## MnFePdNi5 (Amm2), -1.5% biaxial strain in the (001) plane
PBE results
lattice constant a: 3.558 Å
lattice constant b: 7.133 Å
lattice constant c: 7.399 Å
density: 9.032 g/cm³
mean distance to the nearest neighbour: 2.491 Å
shortest distance from Ni to its first shell of neighbours: 2.468 Å

## TaSi2C3 (P3m1), biaxially strained by -1% in the (0001) plane
r²SCAN results
density of states within about 0.2 eV of the Fermi level: 0.360 states/eV per atom

## Pb2ZrTiO6 (P4mm)
PBEsol results
volume: 13 Å³ per atom

## Mg2CdZn3O6 (Pmmm), +1.6% biaxial strain in the (001) plane
PBEsol results
energy relative to the unstrained cell: 4.711 meV/atom
mean in-plane stress, positive in tension: 4.722 GPa

## GeSiO4 (Cmmm)
rigid-ion Morse (force field) results
remark: without LO-TO splitting
highest zone-center phonon: 1003 cm⁻¹

## defect chalcopyrite ZnIn2Te4, biaxially strained by +0.8% in the (001) plane
PBE+D3 results
volume: 34 Å³ per atom

## MnZnTiO4 (Imma), uniaxial strain ε = +1.5% along [001]
PBE results
theoretical band gap: 0.0 eV

## HfNbAlC (P-6m2)
SCAN results
remark: doubtful: it includes the strain energy of another functional's geometry
formation energy: -0.7 eV per atom

## Li2BiSbS4 (Pmma)
r²SCAN results
lattice constant a: 5.556 Å
lattice constant b: 5.352 Å
lattice constant c: 11.15 Å
density: 4.737 g/cm³
mean distance to the nearest neighbour: 2.675 Å
shortest distance from S to its first shell of neighbours: 2.672 Å

## ScNbMo2Fe2 (Imm2)
PW91 results
formation energy: -0.1 eV per atom

## CuCo7 (P4/mmm), biaxially strained by -1% in the (001) plane
MEAM (force field) results
energy relative to the unstrained cell: 1.825 meV/atom
mean in-plane stress, positive in tension: -2.632 GPa

## Se (P3121)
PBE+D3(BJ) results
hole mass (harmonic mean over directions): 0.234 m_e
shear modulus (Hill average): 19.06 GPa
Young's modulus (Hill average): 46.57 GPa
elastic constant C11: 36.11 GPa
elastic constant C12: 9.58 GPa
expt.: hole mass = 1.4 m_e (trigonal, density-of-states), shear modulus = 6.6 GPa (trigonal gray, polycrystal), Young's modulus = 24 GPa, C11 = 18.7 GPa (hexagonal, single crystal, 300 K), C12 = 7.3 GPa (trigonal, single crystal, 298 K)

## Sn2GeSi (P3m1), at 1.5 GPa
RPBE results
lowest optical phonon at the zone centre (negative if imaginary): 39.20 cm⁻¹

## B8N7P (Pm)
PBEsol results
theoretical band gap: 0.3 eV

## RbAuSe (Cmcm)
PBE results
theoretical smallest direct gap: 1.891 eV

## Cd2SeTe (R3m)
HSE06@PBE results
theoretical band gap: 0.9 eV

## TiSiC2 (P3m1)
PBE results
formation energy: -0.1 eV per atom

## Sn2Ge3Te5 (C2/m)
MACE-MPA-0 (machine-learned potential) results
formation energy: -0.2 eV per atom

## Nb6PtPd (P4/mmm)
PBE results
density of states within about 0.2 eV of the Fermi level: 1.036 states/eV per atom

## fcc Co
PBEsol results
bulk modulus: 249 GPa
expt.: bulk modulus = 182 GPa (300 K)

## RuFe2Pd (P4/mmm), biaxially strained by -1.6% in the (001) plane
PBE results
remark: doubtful
strain normal to the (001) plane: 2.463 %

## NaLiNb2O6 (R3)
WC results
hole mass (harmonic mean over directions): 2.845 m_e

## Sn2PtS4Se2, 2D sheet, biaxial in-plane strain ε = -0.8%
PBEsol results
electron affinity: 4.8 eV

## Nb2CB (R-3m)
LDA results
formation energy: -0.6 eV per atom